Simulation summary

With HSEsol, we obtain for GaGeMn6 in P4/mmm (biaxially strained by -2% in the (100) plane) a magnetization M of 0.98 Bohr magnetons per atom.
Calculations on HfZrO2Se2 in Pmm2 with DFT-LDA yield a calculated band-gap energy of 0.63 eV.
With r²SCAN+rVV10, we obtain for Ca2CrO4 in I4/mmm a density of states N(E) averaged over approximately EF ± 0.2 eV of 0.352 states/eV per atom, a spin polarization near the Fermi level of 100 % and a maximum site-projected spin moment of 1.940 Bohr magnetons.
Calculations on HfS3TeV in P3m1 (biaxially strained by +3% in the (0001) plane) with rev-vdW-DF2 yield a density of states N(E) averaged over approximately EF ± 0.2 eV of 0.454 states/eV per atom, a spin polarization near the Fermi level of 75.85 %, a maximum site-projected spin moment of 1.255 Bohr magnetons, an energy relative to the unstrained structure of 15.14 meV/atom and an average in-plane stress (σxx + σyy)/2 (tensile > 0) of 3.579 GPa.
Calculations on OZr2 in P-3m1 with WC yield a calculated band-gap energy of 0.00 eV.
Calculations on MgBi2O6 in P-31m with HSE12 yield a calculated direct band gap of 2.177 eV. When MgBi2O6 (trirutile, P42/mnm) is measured, the band gap is 1.66 eV (powder, UV-Vis diffuse reflectance).
Calculations on Cu2IrSc4Zn in R-3m with BEEF-vdW yield a formation enthalpy of -0.52 eV/atom.
Calculations on CrPt4Zn in P4/mmm with PET-OMat-S (machine-learned potential) (remark: not the ground state) yield a formation enthalpy of -0.31 eV/atom.
Calculations on As2Mg2O8Sr in P-3 with hybrid DFT (HSE06) (remark: doubtful) yield a harmonic mean of the directional hole effective masses of 7.237 mₑ.
Calculations on keatite (SiO2) in P43212 (+1.5% uniaxial strain along [001]) with HSE06+BSE yield a binding energy of the lowest Q = 0 exciton of 1.280 eV and a n_BSE(589 nm) of 1.551. Experimentally, unstrained SiO2 (quartz, P3121) has a refractive index of 1.5418 (at 656.3 nm, 293 K). Experimentally, unstrained SiO2 (α-quartz, P3121) has an exciton binding energy of 0.6 eV (single crystal, approximate, absorption edge minus first exciton peak).
Calculations on Ag3Cu3Sn2 in R3m with PET-OMat-S (machine-learned potential) yield a mean atomic volume of 17.1 Å3/atom.
Calculations on Ge3O8Pb5 in I4mm with mBJ yield a calculated band-gap energy of 1.47 eV.